Calculations on copper monoxide (CuO) [P63mc, no. 186] with SevenNet-0 (machine-learned potential) yield a C44 of 14.13 GPa, a VRH Poisson's ratio of 0.436, a polycrystalline longitudinal sound velocity of 5.086 km/s, a transverse wave speed cT in a polycrystalline solid of 1.712 km/s and a Debye temperature from elastic constants of 255.9 K. When CuO (C2/c) is measured, the Poisson's ratio is 0.31 (polycrystal, measured elastic data extrapolated to full density) and the Debye temperature is 390 K (calorimetric, low-temperature heat capacity). Calculations on tetragonal perovskite lead(II) titanate (-0.8% biaxial strain in the (110) plane) with PBEsol yield a mh* (harmonic average over directions) of 0.468 m0, an E_strained − E_unstrained of 1.041 meV/atom and an average in-plane stress (tensile positive) of -1.571 GPa. Calculations on Co3 Fe2 Pt3 [P-4m2, no. 115] (on the lattice of Fe2Co3Ni3) with LAK yield an electronic density of states near the Fermi level (within about 0.2 eV) of 0.445 states/eV per atom, a spin polarization near EF of -49.59 % and a maximum site-projected spin moment of 3.079 μ_B. Calculations on Fe7 Mo4 Ta2 [R-3m, no. 166] with PBE yield a formation energy of -0.11 eV/atom. Calculations on a sheet of Nb1 S4 W1 (+1% uniaxial strain in its plane, at right angles to a shortest lattice vector) with LDA yield a work function Φ of 6.21 eV. Calculations on Au5 Co1 Sn6 [P-3m1, no. 164] with PBE yield a formation energy of -0.17 eV/atom. Calculations on alpha-nickel sulphide (started as P-3m1) with r2SCAN yield an electronic density of states near the Fermi level (within about 0.2 eV) of 0.640 states/eV per atom and an average band velocity magnitude at EF of 3.402 10⁵ m/s. With LDA, we obtain for Ba1 Cl1 F1 [P4/nmm, no. 129] a bulk modulus of 56 GPa. Measurements on it find a bulk modulus of 44 GPa (single crystal, 298 K, ultrasonic pulse echo and Brillouin scattering). Calculations on Au7 Rb4 Sn2 [R-3m, no. 166] (+2.25% biaxial strain in the (11-20) plane, other dimensions held) with PBE yield an avg. NN distance rNN of 3.012 Å, a minimum distance from Au to its nearest neighbors of 2.684 Å and a maximum distance from Au to its first-shell neighbors of 2.849 Å. Calculations on Pb4 Sn1 Te6 Zn1 [P-3m1, no. 164] with PBE (remark: doubtful: the cell is unstable against strain in DFT) yield a C11 of 31.57 GPa, a C12 of 57.88 GPa, a C13 of 30.96 GPa, a C33 of 60.90 GPa and a C44 of -3.41 GPa. Calculations on Mo1 N3 Ta2 [P-6m2, no. 187] (at 4 GPa) with LDA yield an a-axis lattice constant of 2.876 Å, a unit-cell parameter c of 8.431 Å, a D_calc of 13.74 g/cc, an avg. NN distance rNN of 2.171 Å and a mean bond length between the Mo site and its 6 nearest neighbours of 2.164 Å. With PET-MAD-S 1.6+D3(BJ) (machine-learned potential), we obtain for Cs2AgSbCl6 double perovskite [Fm-3m] a volume per atom of 30.2 A^3/atom. In experiments on it, the volume is 30.32 Å³/atom (213 K, diffraction).